Calculated properties

GGA-PBE run on MgZn4CdO6 [P3m1] finished: mean atomic volume = 13.0 Å³ per atom
MACE-MPA-0 (machine-learned potential) run on In2AlNP2 [P3m1] finished: mean atomic volume = 20.8 Å³ per atom
r²SCAN run on SiC [C2/m] finished: mean atomic volume = 10.8 Å³ per atom [lab value: SiC (24-layer polytype, R3m): volume = 10.37 Å³/atom (diffraction)]
optB88-vdW run on hcp Pb [P63/mmc], (0001) surface, 11.7 Å film finished: density of states within about 0.2 eV of the Fermi energy = 0.560 states/eV per atom